Computed values

mBJ run on TiHfSr2O6 [P4/mmm, #123], P = 12 GPa finished: electron effective mass = 0.87 m_e
r²SCAN run on rock-salt ScAs [Fm-3m, #225] finished: atomic volume = 21 Å³/atom; vs observed: volume 20.39 Å³/atom (diffraction)
r²SCAN run on NiFeW4B4 [C2/m, #12] finished: mean density of states in a window of roughly ±0.2 eV centred on EF = 0.367 states/eV per atom
GGA-PBEsol run on GaB3N2As2 [Amm2, #38], lattice parameters set to GaB3N2P2 values finished: calculated electronic band gap = 0.0 eV
HSE06@PBE run on monoclinic HfO2 [P21/c] finished: calculated minimum direct band gap = 6.023 eV; vs observed: smallest direct gap 5.61 eV (monoclinic, powder, 300 K, diffuse reflectance)
PET-MAD-S 1.6+D3(BJ) (machine-learned potential) run on AgNO2 [Imm2, #44] (remark: without LO-TO splitting) finished: maximum zone-center phonon frequency (no LO-TO splitting) = 1292 cm⁻¹
SevenNet-l3i5 (machine-learned potential) run on Co2CS [Pmn2_1, #31] finished: atomic volume = 11 Å³/atom
PBE+U run on Pt5Fe2Gd3Sb4 [C2/m, #12] finished: atomic volume = 20 Å³/atom
GGA-PBEsol run on GaI3, freestanding sheet, lattice parameters set to InI3 values finished: calculated electronic band gap = 1.5 eV
PET-MAD-S 1.6 (machine-learned potential) run on Sc2O3 [P-3m1, #164], +3.6% uniaxial deformation along [11-20] finished: elastic strain energy = 1.703 meV/atom, uniaxial stress (+ tensile, − compressive) = 1.808 GPa
rSCAN run on Tl3SbO3 [R3m, #160] finished: mh* (harmonic average over directions) = 0.915 m_e
r²SCAN run on YScInN3 [C2/m], +0.75% shear strain between [010] and [001] finished: mean distance to the closest neighbouring atom = 2.287 Å, min. Sc–1NN distance = 2.249 Å, longest Sc bond length in the first coordination shell = 2.373 Å